Simulation summary

TaNbS4 (Pm); optB86b-vdW; volume per atom: 19.4 Å^3/atom
MoO(PO4) (P4/n); r2SCAN meta-GGA; volume per atom: 11.8 Å^3/atom; vs experimental value: MoO(PO4) (Cc): volume = 12.23 Å³/atom (300 K, diffraction)
BeTeO4 (I-4, No. 82); HSE06 hybrid DFT; volume per atom: 15.4 Å^3/atom
Sr2Sn (P-62m, No. 189); DFT (PBE); volume per atom: 39.0 Å^3/atom; vs experimental value: Sr2Sn (Pnma): volume = 37.95 Å³/atom (diffraction)
H4P3O2Cl7 (P1); r2SCAN+rVV10; volume per atom: 21.5 Å^3/atom
KI7O18 (P3, No. 143); r2SCAN+rVV10; volume per atom: 15.5 Å^3/atom
BaCu2TiSe4 (Pbcm, No. 57); HSEsol; volume per atom: 24.1 Å^3/atom
RbPtH (Cmcm, No. 63); r2SCAN meta-GGA; volume per atom: 23.9 Å^3/atom
FeZrOF5 (Cmcm, No. 63); DFT (PBE); volume per atom: 16.8 Å^3/atom
Y5Sn3 (P6_3/mcm, No. 193); DFT (PBE); volume per atom: 28.7 Å^3/atom; vs experimental value: volume = 28.03 Å³/atom (diffraction)
ScRu4Si3 (I4/mmm, No. 139); r2SCAN meta-GGA; volume per atom: 13.1 Å^3/atom
CsSbCl6 (R-3m); r2SCAN meta-GGA; volume per atom: 32.1 Å^3/atom
CeFe4Pd11 (C2/m, No. 12); r2SCAN meta-GGA; volume per atom: 15.1 Å^3/atom
Cu2Fe3PdO8 (R-3m, No. 166); r2SCAN meta-GGA; volume per atom: 10.7 Å^3/atom
Na2HoSi2 (I4/mmm); r2SCAN meta-GGA; volume per atom: 22.1 Å^3/atom
Ba3Mn2O5Br (P4/mmm, No. 123); r2SCAN+rVV10; volume per atom: 17.8 Å^3/atom